Relaxed structures from a DFT study of Pt on Sc's site in Sc2O3 (Ia-3)

They can include metastable forms and reference structures, such as a clean host or a free molecule. Learned potentials proposed many of the starting structures, and made any amorphous part.

A periodic cell (O48PtSc31, charge +1), relaxed in r2SCAN with forces of up to 0.16 eV/Å left:
80
Lattice="0 0 -9.8336 0 9.8336 0 9.8336 0 0" pbc="T T T"
Sc 7.353 2.106 -9.83
Sc 2.464 2.814 -9.809
O 3.529 1.292 -8.903
O 6.314 3.631 -8.896
O 1.396 6.217 -8.894
O 8.491 8.578 -8.939
O 8.934 1.34 -8.582
O 5.854 6.322 -8.554
O 0.932 3.532 -8.543
O 3.95 8.442 -8.546
O 1.255 8.934 -8.493
O 6.218 0.94 -8.439
O 3.623 3.979 -8.441
O 8.541 5.883 -8.447
Sc 4.921 2.463 -7.726
Sc 0.006 7.354 -7.73
Sc 2.814 0.027 -7.371
Sc 2.11 4.924 -7.371
Sc 7.022 4.928 -7.375
Sc 7.727 9.826 -7.358
Sc 0.026 2.464 -7.023
Sc 4.905 7.373 -7.026
O 1.292 0.932 -6.305
O 8.551 3.978 -6.326
O 3.624 5.859 -6.307
O 6.202 8.893 -6.318
O 3.979 1.394 -6.211
O 5.855 3.529 -6.212
O 0.938 6.316 -6.204
O 8.892 8.435 -6.221
O 8.441 1.292 -5.886
O 1.393 3.625 -5.857
O 6.304 6.209 -5.859
O 3.509 8.551 -5.858
Sc 4.915 0 -4.919
Sc 9.832 -0.001 -4.92
Sc 2.464 2.109 -4.914
Sc 7.371 2.811 -4.931
Sc 4.915 4.917 -4.918
Sc 9.832 4.917 -4.92
Sc 2.46 7.023 -4.907
Sc 7.368 7.723 -4.926
O 6.322 1.282 -3.98
O 3.526 3.624 -3.98
O 8.438 6.208 -3.981
O 1.389 8.543 -3.954
O 0.939 1.396 -3.618
O 8.893 3.517 -3.633
O 3.976 6.305 -3.627
O 5.854 8.44 -3.627
O 3.629 0.94 -3.52
O 6.207 3.974 -3.531
O 1.28 5.854 -3.513
O 8.54 8.9 -3.533
Sc 4.925 2.46 -2.812
Sc 9.806 7.368 -2.815
Sc 2.106 0.006 -2.481
Sc 2.81 4.905 -2.463
Sc 7.72 4.909 -2.468
Sc 7.019 9.807 -2.467
Sc 9.826 2.478 -2.108
Sc 4.909 7.369 -2.113
O 1.29 3.95 -1.394
O 6.207 5.853 -1.398
O 3.615 8.894 -1.398
O 8.578 0.898 -1.342
O 5.881 1.392 -1.293
O 3.976 3.51 -1.284
O 8.897 6.301 -1.296
O 0.896 8.493 -1.258
O 1.34 1.255 -0.9
O 8.435 3.616 -0.944
O 3.516 6.203 -0.942
O 6.302 8.541 -0.937
Sc 4.916 0.001 -0.002
Sc -0.001 4.916 -0.003
Sc 4.915 4.917 -0.003
Sc 7.366 7.019 -0.03
Sc 2.478 7.728 -0.01
Pt 0.003 9.832 0

A periodic cell (O48PtSc31, charge +3, atomic moments summing to 1.8 μB), relaxed in r2SCAN with forces of up to 0.13 eV/Å left:
80
Lattice="0 0 -9.8336 0 9.8336 0 9.8336 0 0" pbc="T T T"
Sc 7.327 2.131 -9.827
Sc 2.485 2.838 -9.787
O 8.507 8.622 -9.017
O 3.531 1.294 -8.906
O 6.317 3.631 -8.893
O 1.392 6.242 -8.893
O 9 1.323 -8.613
O 5.854 6.323 -8.56
O 0.929 3.539 -8.543
O 3.922 8.447 -8.547
O 1.221 9.006 -8.517
O 6.233 0.944 -8.444
O 3.628 3.982 -8.437
O 8.545 5.913 -8.448
Sc 4.928 2.477 -7.71
Sc 0.007 7.331 -7.707
Sc 2.12 4.93 -7.361
Sc 7.031 4.938 -7.369
Sc 2.83 0.047 -7.346
Sc 7.696 0 -7.332
Sc 0.047 2.489 -7.003
Sc 4.893 7.365 -7.034
O 1.292 0.932 -6.296
O 8.556 3.979 -6.324
O 3.62 5.863 -6.303
O 6.201 8.891 -6.322
O 3.978 1.4 -6.207
O 5.862 3.534 -6.213
O 0.938 6.322 -6.207
O 8.888 8.445 -6.25
O 8.446 1.288 -5.912
O 1.398 3.63 -5.854
O 6.298 6.211 -5.867
O 3.51 8.557 -5.857
Sc 4.916 0.001 -4.92
Sc 2.472 2.125 -4.903
Sc 7.365 2.801 -4.941
Sc 4.916 4.917 -4.92
Sc 9.832 4.917 -4.918
Sc 2.466 7.031 -4.899
Sc 7.359 7.709 -4.935
Sc -0.001 9.833 -4.918
O 6.322 1.275 -3.981
O 3.534 3.622 -3.971
O 8.431 6.203 -3.986
O 1.387 8.543 -3.926
O 0.943 1.389 -3.589
O 8.893 3.51 -3.633
O 3.97 6.299 -3.624
O 5.852 8.434 -3.632
O 3.63 0.942 -3.516
O 6.212 3.97 -3.536
O 1.276 5.854 -3.514
O 8.538 8.902 -3.541
Sc 4.939 2.467 -2.805
Sc 9.783 7.343 -2.838
Sc 2.133 0.001 -2.507
Sc 2.799 4.893 -2.47
Sc 7.713 4.902 -2.478
Sc 7 9.787 -2.492
Sc 9.823 2.503 -2.132
Sc 4.904 7.357 -2.126
O 1.286 3.92 -1.389
O 6.204 5.85 -1.403
O 3.597 8.889 -1.396
O 8.611 0.826 -1.32
O 5.909 1.386 -1.29
O 3.978 3.51 -1.278
O 8.902 6.295 -1.296
O 0.83 8.508 -1.228
O 8.439 3.59 -0.945
O 3.513 6.202 -0.946
O 6.302 8.539 -0.933
O 1.324 1.212 -0.823
Sc 7.346 6.994 -0.051
Sc 4.916 4.917 -0.002
Sc 9.831 4.917 -0.002
Sc 2.504 7.703 -0.012
Pt 0.002 9.833 -0.002
Sc 4.915 9.832 -0.003

A periodic cell (O48PtSc31, charge -1), relaxed in r2SCAN with forces of up to 0.10 eV/Å left:
80
Lattice="0 0 -9.8336 0 9.8336 0 9.8336 0 0" pbc="T T T"
Sc 7.347 2.145 -9.819
Sc 2.441 2.776 -9.829
O 3.505 1.281 -8.898
O 6.262 3.642 -8.904
O 1.4 6.189 -8.898
O 8.439 8.62 -8.886
O 5.874 6.32 -8.558
O 0.944 3.518 -8.547
O 3.612 3.964 -8.455
O 8.549 5.877 -8.45
O 3.991 8.443 -8.54
O 1.292 8.88 -8.519
O 6.127 0.907 -8.443
O 8.514 1.81 -8.279
Sc 0.001 7.397 -7.753
Sc 4.902 2.45 -7.729
Sc 7.731 0.1 -7.382
Sc 2.106 4.912 -7.385
Sc 7.029 4.902 -7.387
Sc 2.792 9.831 -7.399
Sc 9.814 2.49 -6.995
Sc 4.934 7.386 -7.036
O 1.282 0.938 -6.331
O 8.533 4.019 -6.269
O 3.64 5.845 -6.331
O 6.221 8.913 -6.315
O 3.964 1.386 -6.211
O 5.853 3.517 -6.211
O 0.934 6.315 -6.233
O 8.894 8.456 -6.231
O 6.315 6.204 -5.869
O 3.538 8.538 -5.877
O 1.413 3.64 -5.844
O 8.457 1.29 -5.747
Sc 2.448 2.089 -4.906
Sc 7.379 2.812 -4.902
Sc 0.003 4.91 -4.923
Sc 4.922 4.913 -4.924
Sc 2.462 7.01 -4.948
Sc 7.391 7.733 -4.942
Sc 0.003 9.828 -4.923
Sc 4.919 9.827 -4.925
O 1.384 8.532 -4.102
O 6.3 1.285 -3.974
O 3.528 3.617 -3.983
O 8.428 6.181 -4.007
O 0.945 1.368 -3.618
O 8.905 3.505 -3.615
O 1.308 5.802 -3.579
O 3.986 6.303 -3.637
O 5.873 8.437 -3.64
O 3.619 0.91 -3.536
O 6.2 3.974 -3.518
O 8.557 8.884 -3.518
Sc 0.025 7.333 -2.856
Sc 4.904 2.434 -2.81
Sc 2.809 4.915 -2.463
Sc 7.735 4.912 -2.464
Sc 2.106 9.724 -2.469
Sc 7.044 9.822 -2.451
Sc 0.004 2.424 -2.096
Sc 4.94 7.372 -2.121
O 1.318 8.022 -1.566
O 1.289 3.943 -1.396
O 6.226 5.855 -1.393
O 3.709 8.911 -1.411
O 8.544 0.942 -1.33
O 5.846 1.377 -1.307
O 3.966 3.503 -1.288
O 8.899 6.304 -1.3
O 1.398 1.202 -0.961
O 8.44 3.633 -0.952
O 6.336 8.539 -0.951
O 3.575 6.178 -0.949
Sc 0.002 4.911 -0.007
Sc 4.92 4.912 -0.006
Sc 7.399 7.044 -0.022
Sc 2.492 7.677 -0.031
Pt 0.001 9.825 -0.009
Sc 4.918 9.825 -0.009

A periodic cell (O48PtSc31, charge -3), relaxed in r2SCAN with forces of up to 0.15 eV/Å left:
80
Lattice="0 0 -9.8336 0 9.8336 0 9.8336 0 0" pbc="T T T"
Sc 7.389 2.131 -9.809
Sc 4.949 4.934 -9.826
Sc 2.509 7.692 -9.71
O 3.519 1.313 -8.858
O 6.304 3.638 -8.882
O 1.413 6.148 -8.873
O 8.27 8.459 -8.717
O 8.741 1.566 -8.46
O 0.965 3.515 -8.539
O 8.547 5.803 -8.454
O 5.865 6.309 -8.533
O 4.079 8.477 -8.506
O 6.167 0.952 -8.435
O 3.662 4.009 -8.41
O 1.425 8.715 -8.248
Sc 4.914 2.46 -7.709
Sc 9.818 7.427 -7.75
Sc 7.753 0.042 -7.423
Sc 2.1 4.913 -7.365
Sc 7.036 4.915 -7.382
Sc 2.805 9.829 -7.371
Sc 9.813 2.461 -7.044
Sc 4.949 7.394 -7.01
O 1.296 0.973 -6.336
O 8.539 3.999 -6.277
O 3.63 5.865 -6.302
O 6.215 8.919 -6.301
O 3.996 1.41 -6.184
O 5.86 3.526 -6.186
O 0.919 6.3 -6.207
O 8.923 8.457 -6.203
O 6.305 6.194 -5.858
O 8.452 1.315 -5.807
O 1.399 3.645 -5.84
O 3.546 8.544 -5.832
Sc 7.381 7.745 -4.966
Sc 4.919 0.007 -4.907
Sc 9.832 0.021 -4.935
Sc 2.451 2.111 -4.917
Sc 7.392 2.81 -4.881
Sc 0.004 4.928 -4.903
Sc 4.917 4.918 -4.904
Sc 2.428 7.029 -4.932
O 6.287 1.299 -3.973
O 3.514 3.64 -3.967
O 8.42 6.211 -3.987
O 1.356 8.539 -4.032
O 0.937 1.435 -3.704
O 8.443 8.936 -3.695
O 8.918 3.537 -3.606
O 3.972 6.32 -3.623
O 5.824 8.426 -3.634
O 3.617 0.919 -3.542
O 6.2 3.977 -3.51
O 1.295 5.856 -3.545
Sc 4.889 2.437 -2.8
Sc 9.77 7.43 -2.819
Sc 7.747 4.904 -2.435
Sc 2.807 4.959 -2.437
Sc 2.09 9.783 -2.421
Sc 7.025 9.793 -2.449
Sc 0.091 2.418 -2.091
Sc 4.914 7.387 -2.087
O 8.381 1.178 -1.534
O 1.303 4.059 -1.377
O 6.211 5.857 -1.401
O 3.664 8.899 -1.367
O 5.788 1.387 -1.287
O 4.016 3.577 -1.291
O 8.889 6.273 -1.304
O 1.212 8.04 -1.321
O 1.72 1.467 -1.161
Pt 9.595 9.448 -1.105
O 8.456 3.662 -0.913
O 3.569 6.206 -0.903
O 6.28 8.542 -0.936
Sc 4.905 0.025 0
Sc 2.489 2.844 -0.004
Sc 0.007 4.921 0
Sc 7.424 7.066 -0.007

A periodic cell (O48PtSc31, charge -2, atomic moments summing to 0.9 μB), relaxed in r2SCAN:
80
Lattice="0 0 -9.8336 0 9.8336 0 9.8336 0 0" pbc="T T T"
Sc 4.923 0.018 -9.832
Sc 7.378 2.151 -9.809
Sc 0.005 4.923 -9.831
Sc 4.927 4.917 -9.83
Sc 2.533 7.687 -9.707
O 3.511 1.294 -8.883
O 6.291 3.646 -8.882
O 1.417 6.142 -8.883
O 8.395 8.518 -8.871
O 8.731 1.583 -8.456
O 0.957 3.51 -8.549
O 8.543 5.831 -8.454
O 5.858 6.307 -8.534
O 4.093 8.476 -8.507
O 6.175 0.948 -8.439
O 3.632 3.976 -8.435
O 1.449 8.7 -8.238
Sc 0.017 7.413 -7.754
Sc 4.91 2.458 -7.719
Sc 7.776 0.045 -7.445
Sc 2.104 4.903 -7.371
Sc 7.033 4.919 -7.38
Sc 2.812 9.825 -7.366
Sc 9.811 2.465 -7.041
Sc 4.95 7.394 -7.003
O 1.296 0.968 -6.327
O 8.539 4.002 -6.287
O 3.631 5.86 -6.31
O 6.227 8.922 -6.314
O 3.993 1.415 -6.186
O 5.855 3.53 -6.197
O 0.93 6.304 -6.204
O 8.906 8.457 -6.234
O 6.315 6.204 -5.851
O 8.45 1.304 -5.814
O 1.396 3.644 -5.84
O 3.553 8.547 -5.824
Sc 7.388 7.754 -4.956
Sc 0.004 0.019 -4.944
Sc 4.931 0.013 -4.921
Sc 2.447 2.112 -4.915
Sc 7.385 2.816 -4.902
Sc 0.001 4.938 -4.913
Sc 4.915 4.922 -4.911
Sc 2.44 7.032 -4.932
O 6.293 1.305 -3.976
O 3.516 3.641 -3.969
O 8.436 6.228 -3.981
O 1.37 8.547 -4.002
O 0.933 1.412 -3.674
O 8.904 3.546 -3.622
O 3.972 6.319 -3.627
O 5.845 8.439 -3.639
O 8.494 8.934 -3.627
O 3.622 0.929 -3.529
O 6.2 3.984 -3.518
O 1.291 5.862 -3.536
Sc 4.901 2.452 -2.802
Sc 9.796 7.425 -2.8
Sc 7.015 9.823 -2.453
Sc 2.805 4.95 -2.443
Sc 7.733 4.926 -2.45
Sc 2.134 9.78 -2.446
Sc 0.042 2.472 -2.115
Sc 4.921 7.384 -2.101
O 8.389 1.181 -1.505
O 1.297 4.012 -1.388
O 6.205 5.855 -1.398
O 3.676 8.9 -1.375
O 5.793 1.391 -1.291
O 3.976 3.54 -1.287
O 8.886 6.3 -1.299
O 1.215 8.076 -1.297
O 1.5 1.326 -1.086
O 8.443 3.685 -0.931
O 3.568 6.199 -0.916
O 6.303 8.544 -0.948
Pt 9.596 9.474 -0.875
Sc 2.447 2.785 -0.008
Sc 7.401 7.04 -0.003

A periodic cell (O48PtSc31, atomic moments summing to 0.9 μB), relaxed in r2SCAN:
80
Lattice="0 0 -9.8336 0 9.8336 0 9.8336 0 0" pbc="T T T"
Sc 7.347 2.128 -9.813
Sc 2.448 2.806 -9.816
O 3.511 1.295 -8.901
O 6.291 3.645 -8.892
O 1.393 6.209 -8.896
O 8.455 8.598 -8.906
O 5.854 6.327 -8.554
O 8.758 1.537 -8.457
O 0.934 3.533 -8.542
O 3.965 8.448 -8.544
O 1.271 8.911 -8.496
O 6.167 0.936 -8.433
O 3.615 3.983 -8.445
O 8.539 5.883 -8.446
Sc 4.903 2.465 -7.726
Sc 0.001 7.383 -7.742
Sc 2.8 0.018 -7.386
Sc 7.723 0.043 -7.363
Sc 2.101 4.923 -7.376
Sc 7.016 4.929 -7.376
Sc 9.825 2.477 -7.01
Sc 4.911 7.388 -7.028
O 1.282 0.94 -6.316
O 8.535 4 -6.302
O 3.626 5.859 -6.317
O 6.203 8.907 -6.312
O 3.968 1.397 -6.21
O 5.848 3.53 -6.209
O 0.93 6.323 -6.215
O 8.888 8.45 -6.222
O 6.303 6.215 -5.859
O 3.515 8.551 -5.864
O 8.439 1.298 -5.817
O 1.398 3.641 -5.845
Sc 4.912 0.003 -4.919
Sc 9.829 0.003 -4.921
Sc 2.451 2.107 -4.914
Sc 7.368 2.82 -4.913
Sc 4.912 4.92 -4.919
Sc 9.83 4.92 -4.92
Sc 2.458 7.021 -4.925
Sc 7.375 7.734 -4.927
O 6.308 1.29 -3.976
O 3.522 3.626 -3.981
O 8.428 6.2 -3.994
O 1.387 8.543 -4.019
O 0.938 1.389 -3.617
O 8.897 3.517 -3.623
O 3.978 6.31 -3.631
O 5.857 8.443 -3.631
O 3.622 0.934 -3.526
O 6.199 3.981 -3.523
O 1.29 5.841 -3.536
O 8.544 8.9 -3.524
Sc 4.913 2.453 -2.812
Sc 0 7.363 -2.828
Sc 2.809 4.911 -2.464
Sc 7.724 4.916 -2.464
Sc 2.103 9.797 -2.477
Sc 7.025 9.821 -2.455
Sc 9.825 2.457 -2.096
Sc 4.921 7.375 -2.115
O 1.286 3.957 -1.394
O 6.21 5.857 -1.394
O 1.062 8.307 -1.38
O 3.657 8.901 -1.406
O 8.553 0.929 -1.343
O 5.858 1.391 -1.297
O 3.97 3.512 -1.286
O 8.89 6.306 -1.297
O 1.369 1.242 -0.931
O 8.431 3.631 -0.943
O 3.533 6.196 -0.948
O 6.313 8.546 -0.939
Sc 4.912 0.003 -0.003
Pt 9.829 0.002 -0.004
Sc 4.911 4.92 -0.004
Sc 9.83 4.92 -0.003
Sc 7.376 7.035 -0.023
Sc 2.477 7.712 -0.027

A periodic cell (O48PtSc31, charge +2, atomic moments summing to 0.9 μB), relaxed in r2SCAN with forces of up to 0.33 eV/Å left:
80
Lattice="0 0 -9.8336 0 9.8336 0 9.8336 0 0" pbc="T T T"
Pt 0.002 0.008 -9.829
Sc 7.337 2.129 -9.817
Sc 2.471 2.839 -9.792
O 8.495 8.636 -9.012
O 3.517 1.298 -8.908
O 6.31 3.641 -8.891
O 1.392 6.232 -8.894
O 8.938 1.345 -8.584
O 5.853 6.327 -8.558
O 0.929 3.543 -8.541
O 3.928 8.45 -8.546
O 1.248 8.981 -8.528
O 6.207 0.949 -8.442
O 3.623 3.982 -8.44
O 8.543 5.918 -8.444
Sc 4.923 2.477 -7.712
Sc 0.016 7.352 -7.726
Sc 2.816 0.044 -7.354
Sc 2.11 4.93 -7.368
Sc 7.026 4.936 -7.371
Sc 7.704 0.024 -7.34
Sc 0.024 2.477 -7.022
Sc 4.896 7.375 -7.031
O 1.287 0.941 -6.293
O 8.551 3.983 -6.321
O 3.619 5.864 -6.306
O 8.887 8.453 -6.256
O 6.197 8.898 -6.322
O 3.97 1.402 -6.21
O 5.855 3.537 -6.21
O 0.931 6.327 -6.213
O 8.441 1.296 -5.886
O 1.389 3.631 -5.856
O 6.298 6.212 -5.867
O 3.506 8.559 -5.859
Sc 4.915 0.006 -4.922
Sc 9.829 0.003 -4.919
Sc 2.463 2.121 -4.902
Sc 7.362 2.809 -4.935
Sc 4.913 4.92 -4.92
Sc 9.829 4.922 -4.919
Sc 2.462 7.029 -4.908
Sc 7.363 7.72 -4.938
O 6.32 1.281 -3.979
O 3.528 3.627 -3.973
O 8.432 6.209 -3.985
O 1.387 8.543 -3.952
O 0.938 1.389 -3.585
O 8.893 3.513 -3.628
O 3.969 6.304 -3.628
O 5.853 8.44 -3.63
O 3.629 0.941 -3.519
O 6.207 3.974 -3.534
O 1.276 5.857 -3.517
O 8.536 8.9 -3.545
Sc 4.93 2.463 -2.807
Sc 9.797 7.361 -2.823
Sc 2.798 4.902 -2.468
Sc 7.714 4.911 -2.472
Sc 2.12 9.819 -2.5
Sc 7.008 9.798 -2.484
Sc 9.807 2.487 -2.115
Sc 4.904 7.362 -2.125
O 1.28 3.921 -1.394
O 6.202 5.857 -1.399
O 3.615 8.889 -1.402
O 8.58 0.855 -1.305
O 5.896 1.389 -1.291
O 3.971 3.512 -1.281
O 8.896 6.297 -1.298
O 0.882 8.497 -1.257
O 8.433 3.609 -0.947
O 3.513 6.2 -0.949
O 6.31 8.542 -0.932
O 1.331 1.206 -0.83
Sc 4.911 0.002 -0.004
Sc 4.912 4.92 -0.003
Sc 9.828 4.92 -0.001
Sc 7.354 7 -0.045
Sc 2.488 7.715 -0.021

A periodic cell (O48PtSc31, charge +1), relaxed in r2SCAN with forces of up to 0.10 eV/Å left:
80
Lattice="0 0 -9.8336 0 9.8336 0 9.8336 0 0" pbc="T T T"
Sc 7.376 7.041 -9.827
O 3.405 1.286 -8.916
O 6.307 3.64 -8.9
O 1.39 6.216 -8.899
O 8.491 8.555 -8.895
O 6.197 0.95 -8.452
O 8.897 1.397 -8.545
O 0.918 3.547 -8.55
O 5.823 6.339 -8.542
O 4.017 8.535 -8.486
O 3.62 3.977 -8.448
O 8.531 5.869 -8.433
O 1.389 8.892 -8.419
Sc 4.923 2.477 -7.755
Sc 0.013 7.363 -7.715
Sc 2.104 4.918 -7.376
Sc 7.018 4.919 -7.378
Pt 2.865 9.831 -7.379
Sc 7.731 9.832 -7.377
Sc 0.013 2.47 -7.039
Sc 4.923 7.359 -7
O 1.391 0.94 -6.34
O 4.018 1.295 -6.272
O 8.531 3.966 -6.324
O 3.621 5.859 -6.304
O 6.197 8.883 -6.302
O 5.823 3.497 -6.214
O 0.918 6.289 -6.204
O 8.897 8.434 -6.209
O 8.491 1.279 -5.86
O 1.391 3.617 -5.854
O 6.306 6.196 -5.853
O 3.402 8.546 -5.842
Sc 2.46 2.105 -4.903
Sc 7.376 2.794 -4.93
Sc 4.91 4.914 -4.914
Sc 9.817 4.901 -4.916
Sc 2.415 6.99 -4.902
Sc 7.386 7.718 -4.917
Sc 0.018 9.799 -4.921
Sc 4.934 9.801 -4.892
O 6.306 1.273 -3.994
O 3.522 3.622 -3.988
O 8.435 6.203 -3.975
O 1.383 8.529 -3.949
O 0.944 1.395 -3.66
O 8.88 3.513 -3.639
O 3.968 6.311 -3.628
O 5.859 8.427 -3.624
O 3.633 0.936 -3.54
O 6.203 3.97 -3.534
O 1.269 5.839 -3.516
O 8.551 8.9 -3.532
Sc 4.917 2.464 -2.816
Sc 9.825 7.369 -2.796
Sc 2.109 0.001 -2.461
Sc 7.037 0.001 -2.46
Sc 2.806 4.916 -2.461
Sc 7.714 4.916 -2.462
Sc 9.824 2.465 -2.125
Sc 4.917 7.37 -2.105
O 8.55 0.936 -1.388
O 1.27 3.992 -1.404
O 6.203 5.861 -1.387
O 3.634 8.899 -1.381
O 5.859 1.409 -1.296
O 3.968 3.522 -1.293
O 8.878 6.319 -1.283
O 0.943 8.44 -1.262
O 1.383 1.306 -0.971
O 8.435 3.631 -0.947
O 3.522 6.211 -0.935
O 6.307 8.562 -0.929
Sc 0.019 0.034 -0.002
Sc 4.934 0.034 -0.029
Sc 7.386 2.117 -0.003
Sc 2.415 2.845 -0.016
Sc 4.91 4.921 -0.007
Sc 9.817 4.933 -0.006
Sc 2.459 7.728 -0.021

A periodic cell (O48PtSc31, charge +3), relaxed in r2SCAN with forces of up to 0.15 eV/Å left:
80
Lattice="0 0 -9.8336 0 9.8336 0 9.8336 0 0" pbc="T T T"
O 6.311 3.64 -8.897
O 1.38 6.238 -8.889
O 8.498 8.55 -8.901
O 3.35 1.187 -8.82
O 8.884 1.39 -8.561
O 0.917 3.555 -8.567
O 5.826 6.34 -8.559
O 6.172 0.951 -8.459
O 3.624 3.935 -8.455
O 3.978 8.537 -8.483
O 8.527 5.863 -8.44
O 1.399 8.918 -8.391
Sc 4.951 2.496 -7.727
Sc 9.802 7.333 -7.706
Pt 2.805 0.001 -7.386
Sc 2.114 4.913 -7.385
Sc 7.023 4.915 -7.383
Sc 7.717 9.828 -7.385
Sc 9.803 2.493 -7.065
Sc 4.949 7.332 -7.036
O 1.398 0.907 -6.376
O 3.978 1.289 -6.286
O 8.528 3.962 -6.331
O 3.623 5.89 -6.315
O 6.173 8.875 -6.31
O 5.826 3.492 -6.209
O 0.915 6.272 -6.203
O 8.886 8.438 -6.209
O 3.342 8.639 -5.952
O 8.497 1.277 -5.873
O 1.38 3.59 -5.882
O 6.312 6.187 -5.87
Sc 4.974 0.007 -4.885
Sc 2.465 2.125 -4.89
Sc 7.38 2.792 -4.927
Sc 4.918 4.918 -4.92
Sc 9.81 4.89 -4.927
Sc 2.4 6.965 -4.906
Sc 7.381 7.695 -4.926
Sc 9.809 9.799 -4.898
O 6.319 1.27 -3.999
O 3.529 3.627 -3.992
O 8.447 6.196 -3.979
O 1.424 8.531 -3.994
O 0.957 1.386 -3.659
O 8.885 3.508 -3.645
O 3.963 6.322 -3.648
O 5.868 8.438 -3.636
O 3.646 0.941 -3.548
O 6.205 3.967 -3.543
O 1.287 5.839 -3.526
O 8.567 8.887 -3.531
Sc 4.928 2.467 -2.811
Sc 9.822 7.358 -2.789
Sc 2.827 4.913 -2.469
Sc 7.71 4.915 -2.468
Sc 2.137 9.831 -2.469
Sc 7.046 9.83 -2.469
Sc 9.823 2.471 -2.147
Sc 4.928 7.36 -2.127
O 8.567 0.943 -1.407
O 1.287 3.988 -1.41
O 6.204 5.86 -1.393
O 3.647 8.888 -1.386
O 5.866 1.391 -1.299
O 3.965 3.507 -1.289
O 8.887 6.319 -1.292
O 0.958 8.442 -1.273
O 8.445 3.632 -0.958
O 1.426 1.295 -0.939
O 3.529 6.202 -0.947
O 6.319 8.556 -0.94
Sc 4.975 9.82 -0.053
Sc 9.807 0.031 -0.039
Sc 7.381 2.132 -0.011
Sc 2.401 2.864 -0.033
Sc 4.919 4.911 -0.017
Sc 9.811 4.938 -0.01
Sc 7.382 7.034 -0.01
Sc 2.47 7.702 -0.046

A periodic cell (O48PtSc31, charge +3, atomic moments summing to 1.8 μB), relaxed in r2SCAN:
80
Lattice="0 0 -9.8336 0 9.8336 0 9.8336 0 0" pbc="T T T"
O 6.314 3.643 -8.89
O 1.383 6.235 -8.886
O 8.502 8.555 -8.891
O 3.277 1.219 -8.807
O 0.914 3.562 -8.558
O 5.827 6.339 -8.555
O 6.17 0.959 -8.454
O 8.888 1.391 -8.55
O 4.005 8.558 -8.477
O 3.624 3.929 -8.439
O 8.528 5.87 -8.432
O 1.418 8.907 -8.38
Sc 4.964 2.503 -7.716
Sc 9.81 7.336 -7.7
Pt 2.831 0.003 -7.375
Sc 7.718 -0.001 -7.378
Sc 2.104 4.916 -7.378
Sc 7.03 4.917 -7.378
Sc 9.81 2.498 -7.057
Sc 4.963 7.331 -7.039
O 1.417 0.931 -6.373
O 4.005 1.277 -6.275
O 8.528 3.964 -6.321
O 3.623 5.903 -6.316
O 6.168 8.876 -6.303
O 5.826 3.497 -6.2
O 0.913 6.272 -6.198
O 8.887 8.441 -6.206
O 8.502 1.278 -5.867
O 1.383 3.602 -5.869
O 6.313 6.19 -5.866
O 3.268 8.614 -5.949
Sc 4.986 0.003 -4.869
Sc 2.465 2.135 -4.883
Sc 7.386 2.791 -4.922
Sc 4.921 4.925 -4.907
Sc 9.81 4.891 -4.913
Sc 2.388 6.957 -4.891
Sc 7.387 7.699 -4.918
Sc 9.816 9.801 -4.896
O 6.318 1.269 -3.993
O 3.532 3.632 -3.983
O 8.442 6.199 -3.971
O 1.419 8.536 -3.977
O 0.959 1.393 -3.661
O 3.646 0.937 -3.551
O 8.878 3.508 -3.638
O 3.961 6.322 -3.637
O 5.87 8.435 -3.626
O 6.203 3.969 -3.537
O 1.276 5.841 -3.518
O 8.568 8.893 -3.529
Sc 4.926 2.471 -2.805
Sc 9.823 7.358 -2.781
Sc 2.133 0.001 -2.462
Sc 7.055 -0.001 -2.459
Sc 2.812 4.915 -2.46
Sc 7.71 4.917 -2.461
Sc 9.823 2.475 -2.14
Sc 4.924 7.363 -2.116
O 8.569 0.941 -1.394
O 1.275 3.992 -1.402
O 6.202 5.864 -1.385
O 3.645 8.898 -1.37
O 5.869 1.4 -1.295
O 3.962 3.511 -1.282
O 8.88 6.325 -1.284
O 0.961 8.441 -1.261
O 8.442 3.634 -0.951
O 1.417 1.297 -0.946
O 3.53 6.203 -0.938
O 6.317 8.564 -0.927
Sc 4.983 0 -0.052
Sc 9.817 0.032 -0.025
Sc 7.388 2.134 -0.004
Sc 2.388 2.873 -0.032
Sc 4.92 4.911 -0.015
Sc 9.809 4.941 -0.009
Sc 7.387 7.04 -0.001
Sc 2.468 7.702 -0.036
